Crystal; Space group; System; measured; Functional; Remark; Volume [Å³ per atom]
zinc-blende AlP; #216; -; -; PET-OMat-S (machine-learned potential); -; 20.9
GePbSi; #2; -; -; HSE06; -; 26.9
In2LuAlS6; R3; -; -; PBEsol; -; 20.9
ordered Hf0.5Zr0.5TaSi; #42; -; -; r2SCAN+SOC; -; 17.2
Y2ScNiCu2Al3; Amm2; -; -; r2SCAN; -; 18.0
Nb2Ti; #139; -; -; PBEsol; doubtful: it relaxed to a cell whose proportions differ from the given one's by over 8%; 17.1
AuIn5La; #123; -; -; HSE06; -; 25.6
CGeSi2; #31; -; -; PET-OMat-S (machine-learned potential); -; 15.1
AsCuZn; #186; -; -; PET-MAD-S 1.6 (machine-learned potential); -; 17.9
BiIn2S6Sb; #31; -; -; MACE-MPA-0 (machine-learned potential); -; 25.6
BrCs4H3; #47; -; -; r2SCAN+D4; -; 37.6
BiF6Na; #148; -; volume = 16.36 Å³/atom (diffraction); r2SCAN; doubtful; 15.2
ordered Mg0.25Hg0.75S0.5Se0.5; #166; -; -; r2SCAN; -; 21.6
In2O2SnTi5; #139; -; -; BLYP+U; -; 18.1
BaNi2O7Pb2; #139; -; -; SevenNet-0 (machine-learned potential); not the ground state; 13.9
stannite Cu2Se4SnZn; -; -1.6% axial strain in the [110] direction; unstrained Cu2Se4SnZn (I-42m): volume = 22.93 Å³/atom (diffraction); PET-OMAD-S (machine-learned potential); -; 22.5